Computed values

Crystal & Symmetry & Functional & Result & measured \\
\hline
HgZnO2 & I-4m2 & DFT-HSE06 & calculated smallest direct gap 3.04 eV & - \\
PuB6 & Pm-3m & DFT-PBE & site magnetic moment (max.) 5.00 μ_B; Js 0.00 T; absolute value of the spin polarization at EF 0.0 %; ferromagnetic stabilization energy relative to the lowest competing magnetic order -98 meV per magnetic atom & - \\
Ca3Fe5O12 & R3 & r²SCAN+U & calculated energy gap 0.00 eV & - \\
TlSnS2 & R-3 & DFT-r2SCAN & ρ 6.41 g/cm³; energy relative to the most stable decomposition products 61 meV per atom; atomization energy per atom 3.25 eV/atom; DOS(EF) 0.35 per eV per atom & - \\
Na3TiOF5 & P2_1 & DFT-r2SCAN & modulus of elasticity in shear 27 GPa; modulus of elasticity 69 GPa & - \\
Mn2SeS & Cmc2_1 & r²SCAN+rVV10 & ρ 4.07 g/cm³; atomization energy per atom 4.11 eV/atom & - \\
MnFeB2 & Amm2 & DFT-r2SCAN & site magnetic moment (max.) 2.47 μ_B; Js 1.55 T; absolute value of the spin polarization at EF 19 %; ferromagnetic stabilization energy relative to the lowest competing magnetic order 43 meV per magnetic atom & MnFeB2 (alloy, Pnma): saturation moment per atom = 0.6816 μB (magnetometry) \\
zavaritskite (BiOF) & - & DFT-r2SCAN & volume per atom 14.5 A^3/atom & volume = 14.57 Å³/atom (diffraction) \\